Computed values

FeNiSe₄ in C2/m, monoclinic, freestanding sheet, layer count 1 | rMS-RPBEl | magnetic moment per atom 0.25 μB/atom
Ru₂Co in P-6m2, hexagonal, (11-20) face, film 5.3 angstroms in thickness | BLYP | magnetic moment per atom 0.65 μB/atom
Fe₅Co₄Ni in P4/m, tetragonal | HSE06 hybrid DFT | magnetic moment per atom 2.52 μB/atom; vs experiment: Fe5Co4Ni (alloy, Im-3m): saturation moment per atom = 2.126 μB (300 K, VSM saturation at room temperature)
Fe2P2O7 in P21/c, (010) surface, 14.7 Å film | r2SCAN+rVV10 | magnetic moment per atom 0.73 μB/atom